Pd by EAM (force field) => bulk modulus 195 GPa [expt.: bulk modulus = 180.8 GPa (300 K)]
NaBaBi intermetallic (P-62m) by PBEsol => volume 35.8 A^3/atom [expt.: volume = 36.16 Å³/atom (diffraction)]
Cs<sub>2</sub>AgF<sub>4</sub> (cesium silver fluoride) (I4/mmm), (0 0 1) facet, 7.4 Å thin film by PBE => specific surface energy 0.08 J m-2
ordered In<sub>0.2</sub>Ga<sub>0.4</sub>Al<sub>0.4</sub>As (R3m), (11-20) facet, 4.1 Å thin film by PBEsol => VBM depth below vacuum 5.37 eV
NaLiCl2 (P4/mmm) by PET-OMat-S (machine-learned potential) => highest Gamma-point phonon wavenumber of the calculated cell 227.8 cm⁻¹
InAl2P2As (Imm2) by HSE06 => theoretical E<sub>g</sub> 1.90 eV
mohite (Cu<sub>2</sub>S<sub>3</sub>Sn), (0 1 0) facet, 17.1 Å thin film by SCAN => VBM depth below vacuum 5.11 eV [expt.: Cu2S3Sn (Cc): ionisation energy = 5.18 eV (powder, photoemission yield spectroscopy)]
Y<sub>2</sub>Sc<sub>3</sub>Al<sub>2</sub>N<sub>7</sub> (yttrium scandium aluminum nitride) (R3m) by PBEsol => lattice parameter a 3.171 angstrom, c lattice constant 54.25 angstrom
ordered CuIn<sub>0.5</sub>Al<sub>0.5</sub>O<sub>2</sub> (C2/m) by PBEsol (remark: doubtful) => m<sub>h</sub>* (harmonic average over directions) 2.958 m_e
dhcp Al (P63/mmc), (0001) surface, 11.7 Å film by PBE => E<sub>vac</sub> − E<sub>F</sub> 4.12 eV [expt.: Al (Fm-3m): work function = 4.1 eV (typical value)]
Au<sub>6</sub>CdS<sub>5</sub>SeZr (P1) by PBEsol => ρ 8.285 g cm⁻³, average nearest-neighbour interatomic distance 2.383 angstrom, lattice parameter a 7.677 angstrom, cell length b 7.687 angstrom, c lattice constant 7.718 angstrom, average distance from Se to its 3 nearest neighbors 2.546 angstrom
ZrNb<sub>3</sub>B<sub>8</sub> (zirconium niobium boride) (P6/mmm) by MS2 => N(E) within ~0.4 eV of E<sub>F</sub> 0.305 states/eV per atom
corundum-type Ga<sub>2</sub>O<sub>3</sub>, (0001) facet, 11.2 Å thin film by LDA => VBM depth below vacuum 7.20 eV
Ge<sub>2</sub>N<sub>4</sub>Si (P2<sub>1</sub>/m), neutral Ge-site vacancy (site 2 of 2), vs. pure elements, 28 atoms/cell by PBE (remark: doubtful: it includes the strain energy of another functional's geometry) => formation enthalpy 8.82 eV
ordered CsPbI<sub>0.5</sub>Br<sub>2.5</sub> (I4/mmm) by PBE => m<sub>h</sub>* (harmonic average over directions) 0.176 m_e, isotropic shear modulus μ (Hill approximation) 7.73 GPa, Hill Young's modulus E<sub>H</sub> 20.25 GPa, highest Gamma-point phonon wavenumber of the calculated cell 150.9 cm⁻¹, polycrystalline Poisson's ratio ν (Hill average) 0.311, longitudinal sound velocity v<sub>l</sub> (polycrystalline) 2.505 km s⁻¹
ordered Si<sub>0.5</sub>Ge<sub>0.5</sub>C, two-dimensional (2D) nanosheet by LDA (remark: doubtful: the cell and its end members may not have kept one structure) => E<sub>mix</sub> (reference: SiC and GeC sheets of the same type) -1.292 meV/atom
V<sub>2</sub>MoRu intermetallic (Fm-3m) by WC => N(E) within ~0.4 eV of E<sub>F</sub> 0.660 states/eV per atom
MnBi intermetallic (P6<sub>3</sub>/mmc), (11-20) facet, 8.4 Å thin film by PBEsol => N(E) within ~0.2 eV of E<sub>F</sub> 0.541 states/eV per atom, spin polarisation in the vicinity of the Fermi level -8.46 %, largest atomic spin magnetic moment 3.738 μ_B
bcc Sr, Cs at a substitutional site, x_Cs = 12.5% by PBE (remark: doubtful: the average over energy may be far from the value at the Fermi level itself, and can even change the other way) => N(E) within ~0.4 eV of E<sub>F</sub> 1.340 states/eV per atom
half-Heusler PdSbSc, (1 1 0) facet, 8.9 Å thin film by PBEsol => VBM depth below vacuum 3.88 eV
NaCl (sodium chloride), neutral Cl-site vacancy, simulation box of 54 atoms by PBEsol => average outward relaxation of the first-neighbor shell around the defect -0.002 angstrom, largest host-atom relaxation distance 0.002 angstrom
hafnon (HfO<sub>4</sub>Si), (1 1 0) facet, 7.0 Å thin film by PBEsol => VBM depth below vacuum 7.88 eV
W<sub>2</sub>MoS<sub>6</sub> (tungsten molybdenum sulfide) (P1), vanadium on the Mo site, on 1 of 4 sublattice sites by MACE-MPA-0+D3(BJ) (machine-learned potential) => energy of substitution 0.14 eV
Al<sub>5</sub>AsGaP<sub>5</sub> (Cm) by PBE => N(E) within ~0.4 eV of E<sub>F</sub> 0.226 states/eV per atom, alloy formation enthalpy from the C2/m parent compounds GaAl<sub>5</sub>As<sub>6</sub> and GaAl<sub>5</sub>P<sub>6</sub> 6.361 meV/atom